Simulation summary

At the SevenNet-0 (machine-learned potential) level, Y2Ag3 (I4/mmm, no. 139) shows a V/N of 23 A^3/atom.

According to HISS, Mg2CdPd3Zn2 (Immm) has a V/N of 16 A^3/atom.

At the r2SCAN meta-GGA level, LuSc3O6 (R-3, no. 148) shows a V/N of 13 A^3/atom.

At the r2SCAN meta-GGA level, ScTaO4 (C2/m, no. 12) shows a V/N of 14 A^3/atom.

According to HSE06 hybrid DFT, Au2Al2SSe3 (C2, no. 5) has a V/N of 24 A^3/atom.

At the MACE-MPA-0 (machine-learned potential) level, LuTaN2O (Fmm2, no. 42) shows a V/N of 13 A^3/atom.

At the DFT (PBEsol) level, BeCd2ZnTe4 (R3m) (+2% biaxial strain in the (0001) plane) shows a V/N of 30 A^3/atom.

At the rSCAN level, Hf2CuIn (P4/mmm, no. 123) shows a V/N of 19 A^3/atom.

At the r2SCAN meta-GGA level, ZrAlB4 (Pmma, no. 51) (2/2 superlattice) shows a V/N of 9 A^3/atom.

According to Stillinger-Weber (force field), Hg8S6TeSe (Pm, no. 6) has a V/N of 26 A^3/atom.

According to GFN1-xTB (tight binding), BeCu2I4 (I-42m, no. 121) has a V/N of 30 A^3/atom.

According to HSE06 hybrid DFT, Ba4Cu3Au (P-6m2, no. 187) has a V/N of 38 A^3/atom.

At the r2SCAN+rVV10+SOC level, SrGa3Al (I4mm, no. 107) shows a V/N of 21 A^3/atom.

According to BEEF-vdW, 1T-NbSe2 has a V/N of 23 A^3/atom. Experiment gives NbSe2 (P-6m2) a volume of 22.24 Å³/atom (diffraction).

At the r2SCAN+D3(BJ) level, MgVI3Br (C2/m, no. 12) shows a V/N of 32 A^3/atom.

At the DFT-LDA level, Hf3ZrGe4Sb4 (I4mm) shows a V/N of 20 A^3/atom.